## HgInAsSe (R3m)
r2SCAN+rVV10 results
remark: without LO-TO splitting
highest zone-center phonon frequency: 221 cm-1

## Mn3Sb4(N2H4)2(OH)2S8 (P-1)
r2SCAN+rVV10 results
remark: without LO-TO splitting
highest zone-center phonon frequency: 3506 cm-1

## Ga4SnSb2Te (I-42m)
r2SCAN+rVV10 results
remark: without LO-TO splitting
highest zone-center phonon frequency: 241 cm-1

## calcium magnesium metasilicate (C2/c)
r²SCAN results
remark: without LO-TO splitting
highest zone-center phonon frequency: 1039 cm-1
measured: highest zone-centre phonon = 1074 cm⁻¹ (powder, FTIR absorption peak)